Computed values

LiMgPO4 [Pnma] was studied in BSE on r2SCAN, where its O K-edge linear dichroism equals 1.68 Mb and its BSE core-exciton binding energy of the first O K-edge peak equals 0.5 eV.
Na2Sb4O7 [C2/c] was studied in r2SCANh, where its volume equals 18.2 Å³ per atom. As measured, it has a volume of 17.61 Å³/atom (diffraction).